{"compound": "Sn2OF5", "space_group": "C2/m, monoclinic", "method": "SevenNet-0 (machine-learned potential)", "V/N [Å3/atom]": 15.0, "measured": "volume = 14.19 Å³/atom (293 K, diffraction)"}
{"compound": "Hf4TiC5", "space_group": "Immm, orthorhombic", "system": "+1.6% biaxial strain parallel to (100)", "method": "DFT (PBEsol)", "V/N [Å3/atom]": 12.1}
{"compound": "WMo", "space_group": "Cmmm, orthorhombic", "system": "+1% uniaxial deformation along [001]", "method": "MACE-MPA-0 (machine-learned potential)", "V/N [Å3/atom]": 15.9}
{"compound": "Si3GeO8", "space_group": "Pmmm, orthorhombic", "system": "+1.5% uniaxial deformation along [100]", "method": "PET-OMat-S (machine-learned potential)", "V/N [Å3/atom]": 8.5}
{"compound": "GaAlN2", "space_group": "R-3m, rhombohedral", "system": "+2% biaxial strain parallel to (0001)", "method": "revPBE+D3", "V/N [Å3/atom]": 9.3}
{"compound": "KAlRu2O6", "space_group": "Imm2, orthorhombic", "system": "-1% biaxial strain parallel to (001)", "method": "DFT (LDA)", "V/N [Å3/atom]": 10.3}
{"compound": "MgSnSb2", "space_group": "R3m", "method": "DFT (r2SCAN)", "V/N [Å3/atom]": 34.8}
{"compound": "CaH12O6Br2", "space_group": "P321, trigonal", "system": "+0.5% uniaxial deformation along [0001]", "method": "LAK", "V/N [Å3/atom]": 10.6, "measured": "unstrained CaH12O6Br2 (P321): volume = 11.04 Å³/atom (diffraction)"}
{"compound": "InGaAlAs3", "space_group": "Cm, monoclinic", "method": "GFN1-xTB (tight binding)", "V/N [Å3/atom]": 23.6}
{"compound": "CuAlCr4S8", "space_group": "F-43m, cubic", "system": "+0.5% biaxial strain parallel to (111)", "method": "MACE-MPA-0 (machine-learned potential)", "V/N [Å3/atom]": 17.7}
{"compound": "Fe4N", "space_group": "Pm-3m, cubic", "system": "-0.5% uniaxial deformation along [001]", "method": "rSCAN", "remark": "doubtful", "V/N [Å3/atom]": 10.9, "measured": "unstrained Fe4N (P-43m): volume = 10.89 Å³/atom (diffraction)"}
{"compound": "Sr2HfZrO6", "space_group": "I4/m, tetragonal", "method": "DFT (PBE)", "V/N [Å3/atom]": 14.1}
{"compound": "rock-salt InN", "space_group": "Fm-3m", "method": "PET-OMAD-S (machine-learned potential)", "V/N [Å3/atom]": 12.6, "measured": "InN (P63mc): volume = 15.39 Å³/atom (diffraction)"}
{"compound": "KAg3Se2", "space_group": "C2/m, monoclinic", "system": "+1.6% biaxial strain parallel to (010)", "method": "DFT (PBEsol)", "V/N [Å3/atom]": 23.6, "measured": "unstrained KAg3Se2 (C2/m): volume = 23.98 Å³/atom (diffraction)"}
{"compound": "Cd4S3Se", "space_group": "Pm, monoclinic", "method": "Stillinger-Weber (force field)", "V/N [Å3/atom]": 25.5}
{"compound": "Ir3NiSi4", "space_group": "Pm, monoclinic", "method": "SevenNet-0 (machine-learned potential)", "V/N [Å3/atom]": 13.9}
{"compound": "1T-CoTe2", "method": "rev-vdW-DF2", "V/N [Å3/atom]": 22.4, "measured": "CoTe2 (Pnnm): volume = 21.60 Å³/atom (diffraction)"}
{"compound": "In2GaAlO6", "space_group": "R3", "system": "-1.2% uniaxial strain along [1-100]", "method": "DFT (PBE)", "V/N [Å3/atom]": 11.0}
{"compound": "YSc4InN6", "space_group": "Amm2, orthorhombic", "system": "-2.4% biaxial strain parallel to (001)", "method": "MACE-MPA-0 (machine-learned potential)", "V/N [Å3/atom]": 14.0}
{"compound": "NbCoAl2", "space_group": "P4/mmm", "system": "no spin", "method": "DFT (PBEsol)", "V/N [Å3/atom]": 14.1}
{"compound": "Co2NiSi6", "space_group": "Immm", "system": "at 10 GPa", "method": "GFN1-xTB (tight binding)", "V/N [Å3/atom]": 13.1}
{"compound": "TaVO5", "space_group": "P2/m", "method": "MACE-MPA-0 (machine-learned potential)", "V/N [Å3/atom]": 12.0, "measured": "TaVO5 (Pnma): volume = 16.19 Å³/atom (diffraction)"}
{"compound": "ferroelectric orthorhombic ZrO2", "system": "+1% biaxial strain parallel to (100)", "method": "rigid-ion Morse (force field)", "V/N [Å3/atom]": 11.6, "measured": "unstrained ZrO2 (Pca21): volume = 11.28 Å³/atom (diffraction)"}
{"compound": "Co2Ni2PtSi3", "space_group": "Pm, monoclinic", "method": "SevenNet-l3i5 (machine-learned potential)", "remark": "doubtful: it relaxed to a cell whose proportions differ from the given one's by over 8%", "V/N [Å3/atom]": 12.8}